Calculated properties

r²SCAN run on monoclinic KAuCl2 (C2/m, No. 12) (remark: doubtful) finished: directionally averaged hole effective mass (harmonic mean) = 2.249 m₀
HSE run on β-TaNO, Cr dopant on a Ta site, 1 in 8 finished: ΔE_sub = 5.7 eV
SevenNet-0 (machine-learned potential) run on cubic Pb6HfO8 (Fm-3m, No. 225) finished: bulk elastic modulus = 80 GPa
r²SCAN run on Ga3Al2P4Sb (Cm), Sn substituting for Al (next to 4 P), 1 in 6 finished: lattice parameter along the a axis = 13.20 angstrom, b = 3.993 angstrom, lattice parameter c = 9.734 angstrom, doped-site bond distance d_avg, averaged over the 4 nearest neighbours = 2.573 angstrom, lattice volume change on a per-atom basis = 1.736 %
r²SCAN run on tetragonal Ta2VFe (P4/mmm, No. 123) (remark: doubtful) finished: lattice parameter along the a axis = 3.087 angstrom, lattice parameter c = 6.290 angstrom
r²SCAN run on tetragonal Ca2RhPt3Ga4 (P-4m2, No. 115) finished: density of states within about 0.4 eV of the Fermi energy = 0.377 states/eV per atom
GGA-PBEsol run on monoclinic Ba8RhPtAg2 (P2/m, No. 10), neutral Ag vacancy, 24-atom cell finished: density of states within about 0.4 eV of the Fermi energy = 0.697 states/eV per atom
PBEsol+DMFT run on hexagonal MnFe6Ge (P-6m2, No. 187) finished: largest long-lived d-shell local moment in the paramagnetic state = 3.359 μ_B, largest instantaneous d-shell magnetic moment = 3.574 μ_B
OFR2 run on trigonal TiNbCAs (P-3m1, No. 164), B dopant on a C site (next to 6 Nb), 1 in 8 (remark: doubtful: it includes the strain energy of another functional's geometry) finished: ΔE_sub = 0.2 eV
GGA-PBEsol run on trigonal GaAl2N2As (P3m1, No. 156), Hg dopant on an Al site (site 3 of 4), 1 in 16 (remark: doubtful) finished: ΔE_sub = 3.3 eV
GGA-PBEsol run on monoclinic ordered AgTe0.5SSe0.5 (Cc, No. 9), Bi dopant on a Te site, 1 in 8 (remark: doubtful: it relaxed to a cell whose proportions differ from the given one's by over 8%) finished: ΔE_sub = -0.8 eV
DFT-LDA run on PbAt2 (R-3m), sheet, 3 layers finished: electron affinity χ = 4.4 eV
r²SCAN run on hexagonal KPbP (P6_3mc, No. 186), C dopant on a P site, 12.5% C (remark: doubtful) finished: largest atomic spin magnetic moment = 0.527 μ_B
optB86b-vdW+U run on Sr3Fe3Si2NbO14 (P321) (remark: not the ground state) finished: largest atomic spin magnetic moment = 4.327 μ_B; vs lab value: ordered moment = 3.87 μB (for Fe, 1.8 K, neutron powder diffraction)
r²SCAN run on orthorhombic V12AuSi3 (Pmmm, No. 47) finished: density of states within about 0.4 eV of the Fermi energy = 1.134 states/eV per atom
r2SCAN+SOC run on TiFeP (P-62m), S substituting for P (next to 3 Fe and 6 Ti), 1 in 9 finished: density of states within about 0.4 eV of the Fermi energy = 0.652 states/eV per atom